| formula | space group | case | method | remark | result | experimental value |
|---|---|---|---|---|---|---|
| tetragonal UBiTe | P4/nmm, #129 | (001)-plane biaxial strain: +3%, cell clamped out of plane | rVV10 | - | net moment 0.9 μB/atom | unstrained UBiTe (P4/nmm): saturation moment per atom = 0.7333 μB (single crystal, along c, 2 K, VSM magnetisation against field) |
| rhombohedral InAlO<sub>3</sub> | R3c, #161 | (0001)-plane biaxial strain: -1.5%, cell clamped out of plane | GW (G0W0@r2SCAN) | - | calculated smallest direct gap 4.750 eV | - |
| monoclinic InNbP<sub>2</sub>O<sub>8</sub> | C2/m, #12 | - | hybrid DFT (HSE06) | - | lattice constant a 8.744 Å; lattice constant b 5.225 Å; lattice constant c 8.612 Å; density 3.357 g/cm³; mean distance to the nearest neighbour 1.668 Å; β of the conventional cell 89.81 ° | - |
| monoclinic Li<sub>2</sub>CdTe<sub>2</sub> | P2<sub>1</sub>/m, #11 | - | DFT (PBEsol) | - | energy of formation -0.6 eV/atom | - |
| rhombohedral AlCuS<sub>2</sub> | R-3m, #166 | - | hybrid DFT (HSE06) | - | mean electron mass 0.39 m_e | AlCuS2 (I-42d): electron mass = 0.12 m_e (single crystal, exciton reflectivity analysis) |
| orthorhombic SbAs | Imm2, #44 | - | HSE06+D3(BJ) | - | calculated band gap 0.0 eV | SbAs (R3m): band gap = 0 eV (metallic, no gap) |
| monoclinic RuAsSe | P2<sub>1</sub>, #4 | - | DFT (PBEsol) | - | calculated smallest direct gap 1.098 eV | - |
| hexagonal MoAu<sub>5</sub> | P-62m, #189 | (0001) in-plane biaxial strain of +1% | MACE-MPA-0 (machine-learned potential) | - | volume 18 Å³/atom | - |
| trigonal KNiRhCl<sub>6</sub> | P-31m, #162 | - | DFT (LDA) | doubtful: it includes the strain energy of another functional's geometry | energy of formation -1.0 eV/atom | - |
| monoclinic CoPtIr<sub>2</sub>Ge<sub>2</sub>Si<sub>6</sub> | Pm, #6 | (001) in-plane biaxial strain of -1% | MACE-MPA-0 (machine-learned potential) | - | energy relative to the unstrained cell 1.482 meV/atom; mean in-plane stress, positive in tension -1.508 GPa | - |
| orthorhombic CoPd<sub>2</sub> | Pnma, #62 | - | PET-OMat-S (machine-learned potential) | - | shear modulus (Hill average) 66.55 GPa; Young's modulus (Hill average) 173.6 GPa; Poisson's ratio (Hill average) 0.304; longitudinal speed of sound in a polycrystal 4.697 km/s; transverse speed of sound in a polycrystal 2.493 km/s; elastic Debye temperature 343.7 K | - |
| Co5GaC2 | Immm | -0.5% biaxial strain in the (001) plane | DFT (PBEsol) | - | calculated band gap 0.0 eV | - |
| monoclinic AuCdAlTe<sub>3</sub> | Cm, #8 | - | DFT (r2SCAN) | - | bulk modulus 49 GPa | - |
| tetragonal In<sub>4</sub>N<sub>2</sub>AsSb | P-4m2, #115 | +1% uniaxial strain parallel to [100] | PET-OMat-S (machine-learned potential) | - | energy relative to the unstrained cell 0.471 meV/atom; uniaxial stress, positive in tension 0.600 GPa | - |
| tetragonal ZrTe<sub>3</sub> | P4/mmm, #123 | - | DFT (r2SCAN) | doubtful | density of states within about 0.2 eV of the Fermi level 0.955 states/eV per atom; mean Fermi velocity 4.367 10⁵ m/s | - |
| orthorhombic BaLaCuS<sub>2</sub>Se | Cmcm, #63 | (100)-plane biaxial strain: +3%, cell clamped out of plane | DFT (PBEsol) | - | calculated smallest direct gap 1.200 eV | - |